compound; space group; theory; atomic volume [Å^3/atom]; lab value
Li3Ag5Si4P8; P2, no. 3; r²SCAN; 18; -
2H-LiNbS2; P63/mmc, no. 194; r²SCAN; 16; volume = 15.49 Å³/atom (diffraction)